We ran r²SCAN on NbGeTe4 (Cmc21) and found that its electronic density of states near the Fermi level (within about 0.4 eV) is 0.410 states/eV per atom.

When neutral H in an interstitial position (H_i) in Hf4O (R-3) (30-atom supercell, O-rich conditions) is calculated with TM (remark: doubtful: it includes the strain energy of another functional's geometry), the formation enthalpy is -0.4 eV.

When the (101) surface of indium monotelluride (InTe) (I4/mcm) (film thickness 5.4 Å) is calculated with MS2, the ionization potential (IP) is 4.7 eV.

When H substituting for O in BeO (P42/mnm) (1 in 32) is calculated with PBEsol, the calculated max. energy gap near EF is 5.264 eV and the calculated energy of the lowest unoccupied state relative to the highest occupied state is 1.088 eV. Experiment gives undoped BeO (wurtzite, P63mc) a band gap of 10.6 eV.

When Sr8ZnBi5 (I-4) is calculated with r²SCAN, the lattice constant a is 10.17 angstrom and the unit-cell parameter c is 10.17 angstrom.

When Fe2AlB2 MAB phase is calculated with PBEsol, the electronic density of states near the Fermi level (within about 0.4 eV) is 0.478 states/eV per atom, the spin polarization near the Fermi level is -7.67 % and the largest local magnetic moment (spin contribution) is 1.259 μ_B. Measurements on it find an ordered moment of 1.19 μB (powder, for Fe, 2 K, saturation magnetization per Fe atom).

When a neutral Ta-on-Hf antisite (site 1 of 2) in Hf3TaSe8 (P-3m1) (36-atom cell, from the pure elements) is calculated with HSE06+D3(BJ) (remark: doubtful: it includes the strain energy of another functional's geometry), the formation enthalpy is 2.5 eV.

We ran r²SCAN on SrCuNiP2 (I-4m2) and found that its electronic density of states near the Fermi level (within about 0.2 eV) is 0.300 states/eV per atom.

When SrSiAs2 (I-42d) is calculated with PBEsol, the enthalpy of formation is -0.6 eV atom⁻¹.

We ran HSE06 on MgCd2Se3 (C2) and found that its calculated Eg is 1.4 eV.

When the (100) surface of BaCuSn (P4/nmm) (11.7 Å film) is calculated with PBEsol, the vacuum work function is 2.9 eV.

When a (010) film of Nb3MoRu2 (about 13 Å thick ({110} on the underlying cubic axes)) is calculated with r²SCAN, the vacuum work function is 4.5 eV.

When Cu substituting for Mg (Cu_Mg) in SrMg2F6 (P-31m) (1/6 substitution) is calculated with PBEsol+U+D3, the calculated max. energy gap near EF is 2.889 eV and the calculated energy of the lowest unoccupied state relative to the highest occupied state is 2.889 eV.

We ran BEEF-vdW on YRhPtSi2 (I-4m2) and found that its electronic density of states near the Fermi level (within about 0.4 eV) is 0.530 states/eV per atom.

We ran PET-OMAD-S (machine-learned potential) on MgZr3Pt2PdAl2 (Amm2) and found that its enthalpy of formation is -0.9 eV atom⁻¹.

When Y10Ga3As3 (P-62m) is calculated with r²SCAN, the lattice constant a is 8.496 angstrom and the unit-cell parameter c is 6.442 angstrom.

When a neutral vacancy on the Mo sublattice (V_Mo) (site 1 of 3) in Nb3Mo3Al2C4 (P3m1) (48-atom host supercell, chemical potentials taken from the elemental phases) is calculated with r²SCAN-L (remark: doubtful: it includes the strain energy of another functional's geometry), the formation enthalpy is 0.8 eV.

We ran HSE06 on BaIrGa2 (P63/mmc) and found that its electronic density of states near the Fermi level (within about 0.4 eV) is 0.564 states/eV per atom.

We ran HSE06 on the (100) surface of Zr3Cr2N5 (C2/m) (17.5 Å film) (remark: doubtful: it includes the strain energy of another functional's geometry) and found that its surface formation energy is 1.8 J m⁻².

We ran HSE06 on α-nickel molybdate (C2/m) and found that its calculated max. energy gap near EF is 3.885 eV, its calculated energy of the lowest unoccupied state relative to the highest occupied state is 3.885 eV and its largest local magnetic moment (spin contribution) is 1.678 μ_B. In experiments on NiMoO4 (C2/m), the optical gap is 2.81 eV (powder, UV-Vis diffuse reflectance) and the ordered moment is 1.62 μB (for Ni, 1.5 K, neutron powder diffraction).

When the (11-20) surface of InAl2BAs4 (R3m) (film thickness 5.9 Å) is calculated with r²SCAN, the average nearest-neighbor distance ⟨dNN⟩ is 2.282 angstrom, the slab thickness d between the centres of the outermost atoms is 4.572 angstrom and the shortest interatomic distance d_min is 1.749 angstrom.

When Ru5Ni3 (P3m1) is calculated with HSE06 (remark: doubtful: it includes the strain energy of another functional's geometry), the enthalpy of formation is 0.2 eV atom⁻¹.

When the (100) surface of MgAc2O4 (I4/mmm) (7.9 Å film) is calculated with HSE06, the average nearest-neighbor distance ⟨dNN⟩ is 2.209 angstrom, the slab thickness d between the centres of the outermost atoms is 6.488 angstrom and the shortest interatomic distance d_min is 1.968 angstrom.

We ran r²SCAN-L on VCrRu2 (P4/mmm) and found that its volume is 14 Å³/atom.